Computed values

wurtzite CuCl (space group P63mc); PBE; unit cell dimension a 3.821 Å; lattice constant c 6.324 Å; D$_{calc}$ 4.111 g/cc; avg. NN distance r$_{NN}$ 2.335 Å [experiment: a = 3.91, c = 6.42 Å (high-temperature form, above 412 C); CuCl (zincblende, F-43m): density 4.136 g/cm³]
monoclinic PtPd$_{2}$IrSi$_{4}$ (space group No. 6); PBE; D$_{calc}$ 9.889 g/cc; avg. NN distance r$_{NN}$ 2.424 Å; unit cell dimension a 5.563 Å; cell length b 3.541 Å; lattice constant c 6.074 Å; lattice angle β of the conventional cell 90.25 °
InTlTeSe (space group Ima2); LDA (remark: doubtful: it includes the strain energy of another functional's geometry); formation enthalpy -0.4 eV atom⁻¹
rhombohedral Ag$_{3}$CuCl$_{4}$ (space group No. 166); r²SCAN (remark: doubtful: it includes the strain energy of another functional's geometry); formation enthalpy -0.6 eV atom⁻¹
orthorhombic Ta$_{2}$NbN$_{3}$ (space group No. 46); WC; density of states N(E) averaged over approximately E$_{F}$ ± 0.4 eV 0.120 states/eV per atom
galena (PbS) (space group No. 225), external pressure of 4 GPa; PBE; volume per atom 25 Å3/atom [experiment: PbS (Fm-3m) at ambient pressure: volume 26.15 Å³/atom (diffraction)]
1T-Li$_{2}$MnO$_{2}$; vdW-DF; largest local spin magnetic moment μ$_{spin}$ 4.556 Bohr magnetons
orthorhombic Sc$_{3}$InN$_{4}$ (space group No. 65), +1.2% equibiaxial strain in (001); PBE; electron effective mass 0.30 m₀
tetragonal Co$_{2}$As (space group No. 129); PET-OMat-S (machine-learned potential); B$_{0}$ 159 GPa
MoSSe, sheet, -1.5% biaxial strain in its plane; PBEsol; E$_{strained}$ − E$_{unstrained}$ 7.104 meV atom⁻¹; mean normal membrane stress (tension positive) -2.500 N/m
rock-salt VN (space group No. 225); PBEsol; density of states N(E) averaged over approximately E$_{F}$ ± 0.2 eV 0.815 states/eV per atom; average v$_{F}$ 4.594 10⁵ m/s
WNbSe2Te2 (space group P3m1); rev-vdW-DF2; formation enthalpy -0.5 eV atom⁻¹
monoclinic Ta$_{4}$NbWCN$_{5}$ (space group No. 6), +1.5% uniaxial deformation along [010]; PBE; volume per atom 12 Å3/atom
rhombohedral In$_{4}$GaBi$_{5}$ (space group No. 160); rSCAN (remark: doubtful); density of states N(E) averaged over approximately E$_{F}$ ± 0.2 eV 0.088 states/eV per atom
orthorhombic CrMoN$_{2}$ (space group No. 25), -1% equibiaxial strain in (001); PBEsol; longest N bond length in the first coordination shell 2.112 Å; strain along the (001) plane normal 0.622 %
tetragonal PdMn (space group No. 123); LDA; net magnetization 0.0 Bohr magnetons per atom
orthorhombic YSc$_{2}$N$_{3}$ (space group No. 71); PET-OMat-S (machine-learned potential); volume per atom 13 Å3/atom
monoclinic ZrTiPd$_{2}$Si$_{4}$ (space group No. 6), +2% equibiaxial strain in (100); vdW-DF-C09; density of states N(E) averaged over approximately E$_{F}$ ± 0.2 eV 0.310 states/eV per atom
CuAu-ordered InGaSb$_{2}$, -3% equibiaxial strain in (110); PET-MAD-S 1.6 (machine-learned potential); volume per atom 31 Å3/atom
monoclinic Ga$_{3}$AlO$_{6}$ (space group No. 8); LDA; electron effective mass 0.26 m₀
tetragonal MnFe$_{2}$Pd$_{3}$ (space group No. 123), [001], [100] shear strain component = +4.5%; WC; net magnetization 1.8 Bohr magnetons per atom
double perovskite LiLa$_{2}$TaO$_{6}$, -2% equibiaxial strain in (001); PBEsol; unit cell dimension a 5.473 Å; cell length b 5.644 Å; lattice constant c 9.714 Å; D$_{calc}$ 7.493 g/cc; avg. NN distance r$_{NN}$ 2.067 Å; shortest O–X distance (X in the first shell) 1.976 Å [experiment: LiLa2TaO6 (P21/c): a = 5.621, b = 5.776 Å (powder X-ray diffraction, on the paper's own axes)]
HfTiO4 (space group Pnc2), +2.4% biaxial strain in the (001) plane; PBE0; computed energy gap 5.2 eV [experiment: HfTiO4 (orthorhombic, Pbcn): optical gap 3.42 eV (film, annealed, indirect allowed transition, XPS Hf:Ti 0.38:0.62, optical absorption)]
orthorhombic YSc$_{2}$In$_{2}$N$_{5}$ (space group No. 44), +0.8% equibiaxial strain in (001); PBE; volume per atom 13 Å3/atom
trigonal HfSi$_{3}$C$_{2}$Ge$_{2}$ (space group No. 156); LDA (remark: doubtful: it includes the strain energy of another functional's geometry); formation enthalpy 0.1 eV atom⁻¹
BSb, ultrathin sheet; LDA; E$_{vac}$ − E$_{CBM}$ 4.4 eV
trigonal CdZnTe$_{2}$ (space group No. 156); PW91; B$_{0}$ 38 GPa
PdCoNi2 (space group F-43m); PBEsol (remark: without LO-TO splitting); top zone-centre optical mode 248 cm^-1
rhombohedral Li$_{2}$TaNbO$_{6}$ (space group No. 148); PBE0@PBE; computed minimum direct band gap 5.506 eV
perovskite SrFeO$_{3}$; r²SCAN; density of states N(E) averaged over approximately E$_{F}$ ± 0.2 eV 0.177 states/eV per atom; DOS spin polarization near E$_{F}$ -0.63 %; largest local spin magnetic moment μ$_{spin}$ 3.241 Bohr magnetons [experiment: ordered moment 2.96 μB (cubic perovskite, single crystal, for Fe, 2 K, single-crystal neutron diffraction)]
trigonal WMoN$_{2}$ (space group No. 164), -1.5% uniaxial deformation along [1$\bar{1}$00]; PBEsol; volume per atom 10 Å3/atom
hexagonal BaSrGe$_{2}$S$_{6}$ (space group No. 187); RPBE (remark: doubtful: it includes the strain energy of another functional's geometry); formation enthalpy -0.9 eV atom⁻¹